## Ga2STe2 in R-3m
r2SCAN+rVV10 results
formation energy per atom: -0.28 eV per atom

## FeSi2 in Cmce
DFT (LDA) results
computed smallest valence-to-conduction band gap at the same k-point: 0.766 eV
experimental value: smallest direct gap 0.87 eV (β, 298 K, optical measurements)

## In3BP4 in Amm2
B3PW91 results
computed smallest valence-to-conduction band gap at the same k-point: 1.095 eV

## Fe5Co2Ni5 intermetallic in C2/m, under +1.12% shear between [010] and [001]
MACE-MPA-0 (machine-learned potential) results
E(ε) − E(0): 0.534 meV per atom
shear stress: 1.336 GPa

## HfRu2Cu intermetallic in P4/mmm
DFT-HSE06 results
D(E) averaged from about 0.2 eV below to about 0.2 eV above E_F: 0.619 states/eV per atom
Fermi velocity averaged over the Fermi surface: 7.021 10⁵ m/s

## Pb3S2Te in P-3m1, 17% unlike-species pairs, P-3m1 ordering
DFT-HSE06 results
computed VBM–CBM gap: 0.78 eV

## ZnCN2 in R-3m
TM results
computed VBM–CBM gap: 2.17 eV
experimental value: ZnCN2 (I-42d): band gap 4.32 eV (indirect gap)

## Si3H12AlN in R3m
mBJ results
electron effective mass: 1.34 mₑ

## CO2 phase III, under uniaxial strain of +2.4% in the [100] direction, other dimensions fixed
DFT (LDA) results
computed smallest valence-to-conduction band gap at the same k-point: 6.683 eV

## Ga4SbAs3 in Cm, +1.5% [001] uniaxial strain
DFT-r2SCAN results
longest Ga–neighbour distance in the first coordination sphere: 2.613 Å
average transverse strain: -0.301 %

## D022 Pd3Nb, +1.2% (001) biaxial strain
DFT-PBEsol results
average volume per atom: 15.1 Å³ per atom
experimental value: unstrained Pd3Nb (I4/mmm): volume 15.01 Å³/atom (diffraction)

## Cd6Co in R-3
DFT-HSE06 results
remark: doubtful
DOS spin polarization near E_F: 2.81 %

## Ti7HfN8O4 in Imm2
MACE-MPA-0 (machine-learned potential) results
bulk modulus B_0: 145 GPa

## Mo3Ru3Ga2 intermetallic in R3m, biaxially strained by +3% in the (0001) plane, cell otherwise fixed
DFT-r2SCAN results
D(E) averaged from about 0.2 eV below to about 0.2 eV above E_F: 0.335 states/eV per atom
E(ε) − E(0): 43.41 meV per atom
mean biaxial stress (tension positive): 14.84 GPa

## MnNi2Bi intermetallic in P4/mmm
PET-OMat-S (machine-learned potential) results
average volume per atom: 15.1 Å³ per atom

## lanthanum niobium carbide (La2Nb2C3) in C2/m
PET-OMat-S (machine-learned potential) results
average volume per atom: 17.8 Å³ per atom